DFT results

crystal; space group; measured; theory; result
AmIF; P4/nmm, tetragonal; -; r2SCAN+rVV10; largest sphere-integrated spin magnetisation 6.29 Bohr magnetons
ZrVCl6; P-31c, trigonal; -; r2SCAN+U+rVV10; largest sphere-integrated spin magnetisation 2.45 Bohr magnetons
Ba4AmRu3O12; C2/m; -; r²SCAN; largest sphere-integrated spin magnetisation 4.81 Bohr magnetons
KGdZnTe3; Cmcm, orthorhombic; -; r2SCAN+rVV10; "largest sphere-integrated spin magnetisation 7.02 Bohr magnetons; energy of the lowest competing magnetic order relative to the lowest altermagnetic order -0.9 meV per magnetic atom"
Sr3Fe3N5; P-1; -; r²SCAN; largest sphere-integrated spin magnetisation 3.04 Bohr magnetons
ZrNb2Mn9; R-3m, rhombohedral; -; r²SCAN; largest sphere-integrated spin magnetisation 3.28 Bohr magnetons
Ba2MoO4; Immm, orthorhombic; -; r2SCAN+U; largest sphere-integrated spin magnetisation 1.08 Bohr magnetons
CsCeGeTe3; Cmcm, orthorhombic; -; r2SCAN+rVV10; "largest sphere-integrated spin magnetisation 1.06 Bohr magnetons; energy of the lowest competing magnetic order relative to the lowest altermagnetic order -0.7 meV per magnetic atom"
NaAg4F7; P1, triclinic; -; r²SCAN; largest sphere-integrated spin magnetisation 0.47 Bohr magnetons
Li3Ni2F7; Cmc21, orthorhombic; -; r2SCAN+U; "largest sphere-integrated spin magnetisation 1.74 Bohr magnetons; splitting between spin-up and spin-down bands averaged over the top 1 eV of filled states 0.011 eV; splitting between spin-up and spin-down bands averaged over the bottom 1 eV of empty states 0.009 eV; energy of the lowest competing magnetic order relative to the lowest altermagnetic order 0.0 meV per magnetic atom"
CrNi3As4; P2/m, monoclinic; -; r²SCAN; largest sphere-integrated spin magnetisation 2.78 Bohr magnetons
ZrBr3; P63/mcm; -; r2SCAN+rVV10; "largest sphere-integrated spin magnetisation 0.17 Bohr magnetons; energy of the lowest competing magnetic order relative to the lowest altermagnetic order -0.3 meV per magnetic atom"
grattarolaite (Fe3O3(PO4)); -; ordered moment 4.14 μB (for Fe, at 4.5 K, by neutron diffraction, on a powder); r2SCAN+U; largest sphere-integrated spin magnetisation 3.85 Bohr magnetons
MgFeB14; Imma, orthorhombic; -; r²SCAN; "largest sphere-integrated spin magnetisation 2.74 Bohr magnetons; energy of the lowest competing magnetic order relative to the lowest altermagnetic order -15 meV per magnetic atom"
MnTiO3; R3c; ordered moment 3.9 μB (for Mn, 2 K, neutron diffraction); r2SCAN+U; "largest sphere-integrated spin magnetisation 4.16 Bohr magnetons; splitting between spin-up and spin-down bands averaged over the top 1 eV of filled states 0.015 eV; splitting between spin-up and spin-down bands averaged over the bottom 1 eV of empty states 0.014 eV; energy of the lowest competing magnetic order relative to the lowest altermagnetic order 1.1 meV per magnetic atom"
Ti3VZn4; Pmmm, orthorhombic; -; r²SCAN; largest sphere-integrated spin magnetisation 1.75 Bohr magnetons
MnInBrCl2; P21/m, monoclinic; -; r2SCAN+U+rVV10; largest sphere-integrated spin magnetisation 4.36 Bohr magnetons
Ni3(SeO3)3·H2O; P-1, triclinic; ordered moment 2.3 μB (triclinic selenite hydrate, for Ni, 2 K, neutron powder diffraction); r2SCAN+U; largest sphere-integrated spin magnetisation 1.72 Bohr magnetons
VP4; C2/m, monoclinic; -; r²SCAN; largest sphere-integrated spin magnetisation 0.97 Bohr magnetons
PuRhBi; Pnma, orthorhombic; -; r²SCAN; "largest sphere-integrated spin magnetisation 4.85 Bohr magnetons; energy of the lowest competing magnetic order relative to the lowest altermagnetic order -29 meV per magnetic atom"
HfNbCoSi2; C2/m; -; r²SCAN; largest sphere-integrated spin magnetisation 0.79 Bohr magnetons
SrFeNiP2; I-4m2; -; r²SCAN; largest sphere-integrated spin magnetisation 2.26 Bohr magnetons
PdPuS2; P21/c, monoclinic; -; r²SCAN; "largest sphere-integrated spin magnetisation 4.50 Bohr magnetons; energy of the lowest competing magnetic order relative to the lowest altermagnetic order -28 meV per magnetic atom"
Sc2CrPd9; P4/mmm, tetragonal; -; r²SCAN; largest sphere-integrated spin magnetisation 3.46 Bohr magnetons
Rb2HgNiF6; Fm-3m, cubic; -; r2SCAN+U; largest sphere-integrated spin magnetisation 1.73 Bohr magnetons
La2FeIr4P3; P-4m2, tetragonal; -; r²SCAN; largest sphere-integrated spin magnetisation 2.82 Bohr magnetons
UIrSi3; I4mm, tetragonal; -; r²SCAN; largest sphere-integrated spin magnetisation 2.37 Bohr magnetons
Li2NpSn3Se6; C2/m, monoclinic; -; r2SCAN+rVV10; largest sphere-integrated spin magnetisation 3.15 Bohr magnetons
Ag2SiF8; C2/m, monoclinic; -; r²SCAN; largest sphere-integrated spin magnetisation 0.53 Bohr magnetons
MnH2Cl4; C2/m; -; r2SCAN+U+rVV10; largest sphere-integrated spin magnetisation 4.48 Bohr magnetons
SrGd2O4; Pnma, orthorhombic; ordered moment 6.8 μB (for Gd, 1.6 K, powder neutron diffraction); r²SCAN; "largest sphere-integrated spin magnetisation 6.85 Bohr magnetons; energy of the lowest competing magnetic order relative to the lowest altermagnetic order -1.7 meV per magnetic atom"
KCrO2; R-3m, rhombohedral; -; r2SCAN+U; largest sphere-integrated spin magnetisation 2.49 Bohr magnetons